formula	symmetry	system	functional	remark	volume per atom [Å^3/atom]	expt.
CsRbLiSb	P2_1/m	-	mBEEF	-	42.0	-
B-Ta2O5	C2/c	-3% uniaxial strain along [100]	DFT-PBEsol	-	11.8	unstrained Ta2O5 (Pmmm): volume = 12.73 Å³/atom (diffraction)
V15Fe	Cmmm	at 16 GPa	DFT-r2SCAN	-	12.1	-
copper(II) molybdate (CuMoO4)	Cmcm	-	DFT-r2SCAN	-	12.8	CuMoO4 (P-1): volume = 11.13 Å³/atom (diffraction)
Hg4Se3S	Pm	-	rev-vdW-DF2	-	26.7	-
NaNbF3	Imma	-	N12	doubtful: the cells may be in different spin or electronic states, so their differences needn't come from the stated change	12.3	-
C18H16N2O4	P-1	at 4.5 GPa	r²SCAN+D3(BJ)-ATM	-	7.8	C18H16N2O4 (P-1) at ambient pressure: volume = 9.92 Å³/atom (293 K, diffraction)
tin (Sn)	Cmcm	-	GFN1-xTB (tight binding)	-	37.2	Sn (I41/amd): volume = 27.05 Å³/atom (diffraction)
CdAg3	P6_3/mmc	-	DFT-PBEsol	-	17.3	-
Ta5C3P2	R-3m	-	DFT-PBEsol	-	12.7	-
AsSe	P21/c	at 4 GPa	r²SCAN+D3(BJ)	-	22.8	AsSe (P21/c) at ambient pressure: volume = 26.61 Å³/atom (diffraction)
Fe4IrMnSi2	P-4m2	-	DFT-PBEsol	-	11.2	-
SrHg2InBi	C2/m	-	DFT-r2SCAN	-	29.5	-
Nb2CN	P-3m1	(10-10) in-plane biaxial strain of +0.75%	DFT-r2SCAN	-	11.0	-
Al2TeSe	Ima2	-	DFT-PBEsol	-	24.2	-
Sn5Pb3Si2	Imm2	-	PET-MAD-S 1.6 (machine-learned potential)	-	33.8	-
Mn7Ni	Pmmm	+1.5% biaxial strain in the (001) plane	MEAM (force field)	-	12.4	-
Sc4PdNi3	R-3m	(0001) in-plane biaxial strain of -3%	SOGGA	-	15.3	-
NiCu6Al	P4/mmm	-	r²SCAN+rVV10	-	11.4	-
Ag2CdGeSSe3	Cm	-	DFT-HSE06	-	25.7	-
Ta3Cr3Ge2	R32	-	DFT-r2SCAN	-	14.4	-
TaCrAl6	P4/mmm	-	DFT-PBEsol	-	14.9	-
In2AlSb3	C2/m	-	PET-OMAD-S (machine-learned potential)	-	25.3	-
TiRu2Ni	P4/mmm	-	MACE-MPA-0 (machine-learned potential)	-	13.4	-